{"compound": "PtSn4S8Se2", "space_group": "#156", "method": "r2SCAN+rVV10", "mean atomic volume [A^3/atom]": 23}
{"compound": "Ni2CuSb", "space_group": "#123", "method": "SCAN+rVV10", "formation energy [eV atom⁻¹]": 0.0}
{"compound": "CuAuSn8", "space_group": "#21", "system": "-0.8% biaxial strain parallel to (010)", "method": "r2SCAN meta-GGA", "largest Au–ligand distance in the first coordination shell [angstrom]": 2.888, "relative change in the (010) interplanar spacing [%]": 0.765}
{"compound": "MgO", "space_group": "#221", "method": "r2SCAN meta-GGA", "mean atomic volume [A^3/atom]": 9, "experiment": "MgO (Fm-3m): volume = 9.34 Å³/atom (300 K, diffraction)"}
{"compound": "NpS2", "space_group": "#129", "method": "AM05", "mean atomic volume [A^3/atom]": 18}
{"compound": "Fe2NiPt", "space_group": "#123", "method": "GGA-PBEsol", "magnetization M [μB per atom]": 1.6}
{"compound": "beta′-TaRu", "system": "-0.5% biaxial strain parallel to (100)", "method": "PBEsol+DMFT", "computed energy band gap [eV]": 0.0}
{"compound": "ThCu2Sb2", "space_group": "#164", "system": "+2.25% biaxial strain parallel to (0001)", "method": "r2SCAN meta-GGA", "relative change in the (0001) interplanar spacing [%]": -1.548}